Calculated properties

r2SCANh predicts that RbNbO3 (#160) has a calculated min. direct gap of 4.420 eV. evGW0@r2SCAN gives Ba2ZrGeO6 (Fm-3m) a calculated VBM–CBM gap of 6.00 eV. DFT-PBEsol predicts that InGa3P3Bi (#160) (remark: without LO-TO splitting) has a highest Γ-point phonon frequency of 352 cm⁻¹. DFT-r2SCAN predicts that B4P2NSb (#115) (remark: without LO-TO splitting) has a highest Γ-point phonon frequency of 838 cm⁻¹. DFT-r2SCAN gives Ba4Pd4Te3Se (Imm2) (+3% biaxial strain in the (010) plane) (remark: without LO-TO splitting) a highest Γ-point phonon frequency of 132 cm⁻¹. rigid-ion Morse (force field) predicts that pseudowollastonite-type SrSiO3 (-0.8% equibiaxial strain in (100)) (remark: without LO-TO splitting) has a highest Γ-point phonon frequency of 1017 cm⁻¹. DFT-r2SCAN gives Ca2Ni3As (R-3m) (on the lattice of Ca2Rh3As) an average distance from each atom to its closest neighbor of 2.671 Å and an average distance from the Ni site to its 12 nearest neighbors of 2.884 Å. DFT-PBEsol gives In4GaAs4Sb (R3m) (on the lattice of In4GaP4Sb) a min. optical phonon freq. at Γ (imag. as negative) of 17.87 cm⁻¹. r2SCAN+rVV10 predicts that C (#166) (uniaxial [0001] strain of +3.6%, laterally clamped) (remark: doubtful: the k-mesh, or the interpolation on it, may be too coarse; without LO-TO splitting) has a highest Γ-point phonon frequency of 1612 cm⁻¹. When unstrained C (diamond, Fd-3m) is measured, the highest zone-centre phonon is 1332 cm⁻¹ (single crystal, Raman). DFT (LDA) gives Zn2Zr3O8 (C2/m) a formation energy from the elements of -2.95 eV/atom. AM05+U predicts that ordered Sr0.5Ca0.5ZnTeO5 (#5) (remark: doubtful) has a reciprocal of the direction-averaged inverse hole effective mass of 2.269 m_e. rVV10 gives Zn2InGa (P4/mmm) (remark: doubtful: it relaxed to a cell whose proportions differ from the given one's by over 8%) a calculated VBM–CBM gap of 0.00 eV. DFT (LDA) predicts that NaRbK2OI2 (#107) has a Hill-averaged shear modulus G_H of 6.12 GPa, a VRH-averaged elastic modulus E of 16.66 GPa, an elastic stiffness constant C11 of 41.47 GPa, an elastic stiffness constant C12 of 8.87 GPa and an elastic stiffness constant C13 of 10.07 GPa. PET-OMat-S (machine-learned potential) gives Cd2SnPbPSb3 (P1) a transverse sound velocity v_t of the polycrystalline aggregate of 1.669 km s⁻¹ and a Debye characteristic temperature from elastic data of 171.1 K. DFT-HSE06 predicts that ordered Al0.5Sc0.5N (#12) has a calculated VBM–CBM gap of 1.90 eV. DFT-HSE06 gives ordered Ga0.25Al0.75As0.75Sb0.25 (#156) a V/N of 24.5 Å3/atom. DFT-PBEsol gives Nb7Pt (I4/mmm) a V/N of 17.1 Å3/atom. DFT-HSE06 gives RhNi2Ag3 (P4/mmm) (on the lattice of RhNi2Zn3) a calculated VBM–CBM gap of 0.00 eV. DFT-r2SCAN predicts that Au2Cu (#139) has a V/N of 15.6 Å3/atom. SCAN gives SrMn2C2 (#139) (remark: doubtful: it includes the strain energy of another functional's geometry) a formation energy from the elements of -0.09 eV/atom. DFT-PBEsol gives MgGeTe2 (#166) a V/N of 26.0 Å3/atom. BLYP predicts that gurimite (Ba3V2O8) (-1% equibiaxial strain in (0001)) has a V/N of 16.8 Å3/atom. Measurements on unstrained Ba3V2O8 (R-3m) find a volume of 15.70 Å³/atom (diffraction). DFT-HSE06 gives Sc5GaN6 (#47) (remark: doubtful: it includes the strain energy of another functional's geometry) a formation energy from the elements of -1.76 eV/atom. PET-OMat-S+D3(BJ) (machine-learned potential) gives ZnBiI (#63) (remark: without LO-TO splitting) a highest Γ-point phonon frequency of 191 cm⁻¹.